Calculations on Pb2ZrTiO6 in P4mm with HSE yield a computed VBM–CBM gap of 3.47 eV.
With HSE, we obtain for cubic Y2O3 in Ia-3 a computed VBM–CBM gap of 5.68 eV. When it is measured, the band gap is 5.6 eV (approximate value).
With HSE, we obtain for indium nitride (In3N) in Pm-3m a computed VBM–CBM gap of 0.00 eV.
Calculations on Na2Ni2Mo3O12 in P-1 with r2SCAN+U yield a computed VBM–CBM gap of 3.53 eV.
Calculations on NaGe10MoTe8Se4 in P3m1 with HSE yield a computed VBM–CBM gap of 0.69 eV.
With HSE, we obtain for LiVMoO6 in P21/m a computed VBM–CBM gap of 4.09 eV.
Calculations on strontium mercury telluride (SrHgTe2) in I4/mcm with G0W0 with spin-orbit coupling yield a computed VBM–CBM gap of 1.26 eV.
With HSE, we obtain for Mg3SbN in Pm-3m a computed VBM–CBM gap of 1.42 eV. Experiment gives Mg3SbN (Pm-3m) a smallest direct gap of 1.3 eV (film, 295 K, optical absorption onset).
Calculations on LaAl(CN2)3 in R3c with HSE yield a computed VBM–CBM gap of 4.69 eV.
Calculations on Na2BeO2 in Ibam with HSE yield a computed VBM–CBM gap of 5.52 eV.
With HSE, we obtain for strontium platinum oxide (SrPt3O6) in Cmmm a computed VBM–CBM gap of 0.95 eV.
Calculations on titanium sulfide (Ti17S18) in C2 with r²SCAN yield a computed VBM–CBM gap of 0.00 eV.
With r2SCANh, we obtain for Ca6Cu6BiSbP4 in P-6 a computed VBM–CBM gap of 0.38 eV.
With r2SCANh, we obtain for Cu12Zn6SnSi5Te12S12 in C2 a computed VBM–CBM gap of 1.53 eV.
Calculations on Ge2S3 in R-3 with HSE yield a computed VBM–CBM gap of 2.50 eV.
With HSE, we obtain for calcium magnesium cadmium oxide (Ca7MgCd2O10) in Cm a computed VBM–CBM gap of 3.99 eV.